Computed values

disodium tellurate (Pbcn) / r²SCAN / B0: 73 GPa
TaTeS (P21/m) / vdW-DF3-opt2 / net spin moment: 0.0 Bohr magnetons per atom
Sc10Ga3Sb3 (Pmm2) / r²SCAN / density ρ: 4.85 g/cc / ΔE vs. competing phases: -8 meV per atom / cohesive energy of the solid: 4.34 eV per atom / Fermi-level density of states: 0.63 per eV per atom
Mg2CdZnS4 (I-42m) / r²SCAN+U, scaled to measurement / r²SCAN+U emission energy Eem of Mn²⁺: 2.22 eV
BaSn3S4 (Pm), (11-1) face / HSE06, as a correction to r²SCAN+rVV10 / IP (HSE06, most stable facet): 4.03 eV / HSE06 electron affinity: 2.90 eV
Mn16O3SeF24 (I222) / r²SCAN+U / V/N: 13 Å3/atom
VMoO2 (Pc), (11-3) face / r²SCAN+U+rVV10 / specific surface energy: 1.6 J m⁻²
Sr16ScRh7Ta8O48 (I4/m) / r²SCANh / calculated band gap in the presence of spin-orbit coupling: 2.59 eV / density ρ: 7.28 g/cc / ΔE vs. competing phases: 1 meV per atom
AlCrW2O8 (P2/c) / r²SCAN+U / modulus of elasticity in shear: 107 GPa / tensile modulus: 279 GPa
Ti3NbIn2 (Cmmm), (010) face / r²SCAN (remark: on the Ti2NbIn side of (010), N next to Nb and Ti, H to Ti) / NH3 dissociation barrier relative to the adsorbed molecule at the r2SCAN level: 0.49 eV / ETS for NH3 dissociation in r2SCAN: -0.597 eV
ordered Cs0.5Na2.5Bi (P3m1) / r²SCAN+rVV10 / E_f: -0.5 eV per atom
Sc8TiN6 (R-3) / r²SCAN+rVV10 / E_f: -1.8 eV per atom
zircon lutetium orthovanadate / HSE / calculated min. direct gap: 4.59 eV / density ρ: 6.26 g/cc / ΔE vs. competing phases: -192 meV per atom; vs experiment: band gap 3.76 eV (optical absorption), density 6.23 g/cm³ (zircon type)
chalcopyrite CdSiSb2 / r²SCAN+rVV10 / V/N: 30 Å3/atom
Ga11CrSe30 (P1) / r²SCAN+rVV10 / E_f: -0.5 eV per atom
LaGaSe2 (Pmc21) / HSE06+D3 / E_f: -1.6 eV per atom
Ca23MgZr4O32 (Cmmm) / r²SCAN0 / net spin moment: 0.0 Bohr magnetons per atom
MnIn15Sb8P8 (C2) / r²SCAN+rVV10 / B0: 56 GPa
ZrMn2 (P63/mmc) / r²SCAN / B0: 85 GPa; vs experiment: bulk modulus 150 GPa (powder, high-pressure X-ray diffraction)
BaAuZn2Ge (I4mm), neutral Zn vacancy / r²SCAN / vacancy-induced Δμ_tot: 0.00 μ_B
Na2MgGeO4 (Pc) / the study of doping limits (r²SCAN, against HSE06's band edges) / n-type doping limit below the CBM: 0.23 eV / p-type doping limit above the VBM: 1.74 eV
Cu8Sn (I4/mmm), (301) face, slab: large / BEEF-vdW, on RPBE's structures (remark: relaxed again to a volume 8% larger than its try's) / H adsorption energy (BEEF-vdW): -0.06 eV
ScZrN2 (R-3m) / r²SCAN / V/N: 12 Å3/atom
ScNiSn (P-62c) / r²SCAN / E_f: -0.6 eV per atom